DFT results

GeO4Ti (P21, no. 4) / SevenNet-0 (machine-learned potential) / formation energy: -2.36 eV/atom
MoRu3 (P3m1, no. 156), +1% uniaxial strain parallel to [0001] / r²SCAN / energy relative to the unstrained cell: 2.189 meV/atom / uniaxial stress, positive in tension: 5.137 GPa
CdVAsO6 (P-1) / PBEsol0 / calculated smallest direct gap: 3.688 eV
CuS3Ta (Amm2, no. 38), at the lattice parameters of NaTaS3 / PW91 / calculated band gap: 0.00 eV [observed: unstrained CuS3Ta (Pnma): band gap = 1.24 eV (photoluminescence)]